BLYP predicts that hexagonal Pb₃Zr₅ (space group #193) has an average volume per atom of 25.0 Å^3/atom. Experiment gives it a volume of 23.04 Å³/atom (diffraction).

BEEF-vdW gives rutile MnF2 (space group P42/mnm) an elastic constant C33 of 146 GPa, an elastic constant C44 of 27.1 GPa and an elastic constant C66 of 61.0 GPa. In experiments on it, the C33 is 167.6 GPa (rutile, single crystal, resonance frequency), the C44 is 30.9 GPa (rutile, single crystal, resonance frequency) and the C66 is 69.7 GPa (295 K, average of earlier room-temperature measurements).